Simulation summary

| Compound | Space group | Case | Theory | Remark | Result | measured |
|---|---|---|---|---|---|---|
| gamma'-MoC | P63/mmc | - | DFT (PBEsol) | - | mean atomic volume 10.2 Å3/atom | - |
| orthorhombic Ti2WGe6 | No. 21 | - | DFT (PBEsol) | - | formation energy per atom -0.37 eV atom⁻¹ | - |
| hexagonal ordered Ge1.5Si1.5N4 | No. 174 | +0.5% isotropic strain within the (0001) plane | DFT (PBEsol) | doubtful | directional harmonic mean hole mass ⟨1/m_h*⟩⁻¹ 3.576 m_e | - |
| trigonal ordered In0.5Ga0.5N | No. 156 | +1% isotropic strain within the (10-10) plane | DFT (PBE) | without LO-TO splitting | top zone-centre optical mode 606 cm^-1 | - |
| MgZnSnGeO6 | R3 | - | DFT-LDA | - | theoretical band gap 2.22 eV | - |
| tetragonal Mn6InSnC2 | No. 123 | - | SevenNet-0 (machine-learned potential) | - | mean atomic volume 12.0 Å3/atom | - |
| monoclinic MgCo3O4 | No. 10 | uniaxial [010] strain of -2.4% | DFT (PBEsol) | - | longest Mg bond length in the first coordination shell 2.081 Å; mean ε_trans 0.680 % | - |
| orthorhombic silver(III) oxide (Ag2O3) | No. 43 | -1.5% axial strain along [001] at fixed cross-section | DFT (PBE) | doubtful | directional harmonic mean hole mass ⟨1/m_h*⟩⁻¹ 3.016 m_e | - |
| Pb2HfTiO6 | P4/mmm | at 5 GPa | MACE-MPA-0 (machine-learned potential) | - | mean atomic volume 13.1 Å3/atom | - |
| cubic palladium diselenide | - | +3% isotropic strain within the (010) plane | r²SCAN+rVV10 | - | mean atomic volume 20.5 Å3/atom | unstrained PdSe2 (Pbca): volume = 21.20 Å³/atom (diffraction) |
| monoclinic Sn3PtS6Se2 | No. 8 | under an applied pressure of 1 GPa | PBE+D3(BJ) | - | conduction-band effective mass 0.51 m_e | - |
| trigonal ordered TiS0.5Te1.5 | No. 156 | - | rev-vdW-DF2 | - | formation energy per atom -0.78 eV atom⁻¹ | - |